DFT results

Q: What does PBE give for the (100) facet of orthorhombic ordered In₀.₄Al₀.₆P in Imm2 (6.0 Å film)?
A: The EA is 4.8 eV.

Q: What does revPBE give for the (11-20) surface of Si2CGe in R3m (3.5 Å film)?
A: The EA is 4.1 eV.

Task: estimate the PBEsol result for the (110) facet of tetragonal Li₂ClF in P4/mmm (7.1 Å film).
Answer: EA 1.2 eV

Q: What does PBE give for the (110) facet of orthorhombic SnSeS in Imma (10.8 Å film)?
A: The EA is 5.3 eV.

Q: What does RPBE give for the (112̄0) facet of trigonal magnesium germanium nitride in P3m1 (6.4 Å film)?
A: The EA is 3.6 eV.

Task: estimate the MS2 result for a sheet of VReS4.
Answer: EA 4.6 eV

Q: What does PW91 give for the (101̄0) facet of wurtzite gallium(III) nitride in P6₃mc (8.4 Å film)?
A: The EA is 4.3 eV.
Measurements on the (10-10) surface of GaN (P63mc) find an electron affinity of 4.06 eV ((10-10) face, scanning tunnelling spectroscopy in vacuum).

Q: What does PBEsol give for the (010) facet of orthorhombic Ga₃As₂Sb in Imm2 (18.5 Å film)?
A: The EA is 4.1 eV.

Q: What does rVV10 give for the (010) facet of orthorhombic ordered Si₀.₅Ge₀.₅ in Pmm2 (21.8 Å film, hydrogen-capped)?
A: The EA is 3.8 eV.

Q: What does PBE give for the (10-10) surface of KBiS2 in R-3m (7.2 Å film)?
A: The EA is 4.2 eV.

Task: estimate the HSE06@PBE result for the (100) facet of orthorhombic Si₂CN₄ in Aea2 (13.8 Å film).
Answer: EA 2.3 eV

Task: estimate the PBEsol result for the (010) facet of monoclinic ordered In₀.₂₅Ga₀.₅Al₀.₂₅P in Cm (9.8 Å film).
Answer: EA 3.9 eV